Calculated properties

Crystal & Symmetry & Case & Method & Remark & Result & experimental value \\
\hline
tantalum vanadium carbide TaVC2 & R3m & - & PBEsol & - & D(E) averaged from about 0.2 eV below to about 0.2 eV above EF 0.545 states/eV per atom; average electron speed at the Fermi level 3.437 10⁵ m/s; polycrystalline shear modulus in the Voigt-Reuss-Hill approximation 71.81 GPa; Young's modulus E in the Hill approximation 194.4 GPa; elastic modulus C11 323.7 GPa; elastic modulus C12 177.9 GPa & - \\
calcium zinc antimonide CaZn2Sb2 & P-3m1 & -1% biaxial strain parallel to (0001) & optB86b-vdW & - & D(E) averaged from about 0.2 eV below to about 0.2 eV above EF 0.035 states/eV per atom; energy difference ΔE with respect to the unstrained lattice 1.481 meV/atom; average in-plane stress (tensile positive) -0.994 GPa & - \\
kotulskite (PdTe) & P6_3/mmc & +1.5% biaxial strain parallel to (0001) & RPBE & - & D(E) averaged from about 0.2 eV below to about 0.2 eV above EF 0.500 states/eV per atom; average electron speed at the Fermi level 6.052 10⁵ m/s & - \\
tantalum vanadium molybdenum carbide TaVMoC2 & R3m & - & AM05 & - & D(E) averaged from about 0.2 eV below to about 0.2 eV above EF 0.626 states/eV per atom & - \\
AuBiIn intermetallic & F-43m & - & MS2 & - & D(E) averaged from about 0.2 eV below to about 0.2 eV above EF 0.601 states/eV per atom; average electron speed at the Fermi level 8.054 10⁵ m/s & - \\
VNbN2 & P-6m2 & - & revPBE & - & D(E) averaged from about 0.2 eV below to about 0.2 eV above EF 0.318 states/eV per atom; average electron speed at the Fermi level 3.043 10⁵ m/s & - \\
β-tin Si & I4_1/amd & - & SCC-DFTB (tight binding) & - & D(E) averaged from about 0.2 eV below to about 0.2 eV above EF 0.403 states/eV per atom; average electron speed at the Fermi level 10.90 10⁵ m/s; energy relative to the lonsdaleite phase 398.0 meV/atom & - \\
fcc Ir & Fm-3m & +1.5% biaxial strain in the (001) plane & PBEsol & - & D(E) averaged from about 0.2 eV below to about 0.2 eV above EF 0.922 states/eV per atom; average electron speed at the Fermi level 7.846 10⁵ m/s; polarization-averaged intraband plasma energy 10.55 eV; ħω_p,ab 10.61 eV; ωp ∥ c 10.45 eV; orientationally averaged ρλ figure of merit 3.711 10⁻¹⁶ Ω m² & Ir (Fm-3m): product of resistivity and mean free path 3.8 10⁻¹⁶ Ω m² (film, 295 K, by Fuchs' model, Fuchs-Sondheimer fit of resistivity against thickness) \\
ruthenium tungsten nitride RuWN & P4/nmm & at the lattice parameters of ZrWN & PBE & - & D(E) averaged from about 0.2 eV below to about 0.2 eV above EF 0.953 states/eV per atom & - \\
AlB2-type YB2 & - & at p = 3 GPa & BLYP & - & D(E) averaged from about 0.2 eV below to about 0.2 eV above EF 0.321 states/eV per atom; average electron speed at the Fermi level 5.909 10⁵ m/s; polarization-averaged intraband plasma energy 5.023 eV; ħω_p,ab 5.189 eV; ωp ∥ c 4.675 eV; orientationally averaged ρλ figure of merit 12.06 10⁻¹⁶ Ω m² & - \\
barium nitride Ba2N & R-3m & +2% biaxial strain parallel to (0001) & rVV10 & - & D(E) averaged from about 0.2 eV below to about 0.2 eV above EF 0.633 states/eV per atom; average electron speed at the Fermi level 2.768 10⁵ m/s & - \\
LuAl3 & Pm-3m & on the lattice of ScAl3 & PBEsol & - & D(E) averaged from about 0.2 eV below to about 0.2 eV above EF 0.298 states/eV per atom; average electron speed at the Fermi level 8.022 10⁵ m/s; polarization-averaged intraband plasma energy 6.165 eV; orientationally averaged ρλ figure of merit 13.02 10⁻¹⁶ Ω m² & - \\
hafnium niobium carbide HfNbC2 & P4/mmm & - & PBE & - & D(E) averaged from about 0.2 eV below to about 0.2 eV above EF 0.296 states/eV per atom; average electron speed at the Fermi level 7.038 10⁵ m/s & - \\
α-Ta2C & P-3m1 & at 6 GPa & rev-vdW-DF2 & - & D(E) averaged from about 0.2 eV below to about 0.2 eV above EF 0.237 states/eV per atom & - \\
tantalum vanadium nitride TaVN2 & P-6m2 & - & LDA & doubtful & D(E) averaged from about 0.2 eV below to about 0.2 eV above EF 0.098 states/eV per atom & - \\
LuAl2 & Fd-3m & on the lattice of YAl2 & PBEsol & - & D(E) averaged from about 0.2 eV below to about 0.2 eV above EF 0.594 states/eV per atom; polarization-averaged intraband plasma energy 4.207 eV; orientationally averaged ρλ figure of merit 14.05 10⁻¹⁶ Ω m² & - \\